{"compound": "orthorhombic Ti2N2O", "space_group": "Cmc21", "system": "+2% uniaxial strain along [100], other dimensions held", "method": "LDA+U", "remark": "doubtful", "harmonic mean of the directional hole effective masses [mₑ]": 2.137}
{"compound": "monoclinic HfTaC2", "space_group": "P2/m", "system": "+3.6% uniaxial strain along [100], other dimensions held", "method": "DFT (PBE)", "mean density of states in a window of roughly ±0.4 eV centred on EF [states/eV per atom]": 0.269, "strain energy per atom [meV/atom]": 23.46, "uniaxial stress (tension positive) [GPa]": 17.58}
{"compound": "monoclinic YGaAlN3", "space_group": "Cc", "method": "DFT (PBE)", "E − E(Cm order, 57% unlike pairs) [meV/atom]": -2.361}
{"compound": "anatase-type tin dioxide", "space_group": "I41/amd", "experimental value": "SnO2 (P42/mnm): shear modulus = 101.7 GPa, Young's modulus = 263 GPa (298 K), Poisson's ratio = 0.29 (single crystal, Voigt-Reuss-Hill average of ultrasonic elastic constants), Debye temperature = 555 K (single crystal, from elastic constants, from ultrasonic elastic constants); SnO2 (rutile, P42/mnm): longitudinal speed of sound = 7.14 km/s (polycrystal), transverse speed of sound = 3.84 km/s", "method": "PET-OMAD-S (machine-learned potential)", "polycrystalline shear modulus in the Voigt-Reuss-Hill approximation [GPa]": 44.81, "Young's modulus (Voigt–Reuss–Hill average) [GPa]": 122.3, "Poisson's ratio (Voigt–Reuss–Hill average)": 0.365, "vL (polycrystal) [km s⁻¹]": 5.891, "polycrystalline shear wave velocity [km s⁻¹]": 2.715, "Debye characteristic temperature from elastic data [K]": 380.4}
{"compound": "trigonal InGaNAs", "space_group": "P3m1", "method": "PET-MAD-S 1.6 (machine-learned potential)", "remark": "without LO-TO splitting", "top zone-centre optical mode [cm-1]": 614}
{"compound": "monoclinic ordered Sn0.5Si1.5GeC", "space_group": "Pm", "system": "+3.6% shear strain between [001] and [010]", "method": "r2SCAN meta-GGA", "strain energy per atom [meV/atom]": 4.274, "shear stress component [GPa]": 2.393}
{"compound": "Li2HfCoP2", "space_group": "P-4m2", "method": "WC", "mean density of states in a window of roughly ±0.2 eV centred on EF [states/eV per atom]": 0.393, "electron spin polarization in an energy window around EF [%]": -30.81, "highest spin moment of any atom [μB]": 0.724}
{"compound": "Hf3TiC4", "space_group": "Cmmm", "method": "LAK", "calculated band-gap energy [eV]": 0.0}
{"compound": "niobium diselenide", "system": "ultrathin sheet, +2.4% biaxial strain in its plane", "method": "DFT (PBE)", "remark": "without LO-TO splitting", "top zone-centre optical mode [cm-1]": 267}
{"compound": "monoclinic ordered Ga0.5Al1.5O3", "space_group": "Cm", "system": "+1.2% shear strain between [100] and [010]", "experimental value": "Ga0.5Al1.5O3 (alloy, R-3c): band gap = 7.88 eV (film, XPS energy-loss onset)", "method": "DFT (PBEsol)", "calculated Eg^dir [eV]": 3.856}
{"compound": "tetragonal ordered Hf0.25Zr0.75O2", "space_group": "I-42m", "system": "at 3 GPa", "method": "DFT (PBEsol)", "remark": "without LO-TO splitting", "top zone-centre optical mode [cm-1]": 697}
{"compound": "tetragonal Cu8O3S", "space_group": "P-42m", "system": "-1% uniaxial strain along [110]", "method": "DFT (PBEsol)", "a-axis lattice constant [angstrom]": 4.335, "unit-cell edge length c [angstrom]": 8.953, "density ρ [g/cm^3]": 5.810, "mean nearest-neighbor separation [angstrom]": 1.856, "shortest bond length from Cu to its first coordination sphere [angstrom]": 1.829, "distance from copper to the furthest atom in its first coordination sphere [angstrom]": 1.843}